1. MgSiO3 [C2/m], +2.4% biaxial strain in the (001) plane: PBEsol volume 10.4 Å³/atom; vs experimental value: unstrained MgSiO3 (Pbca): volume 10.43 Å³/atom (diffraction)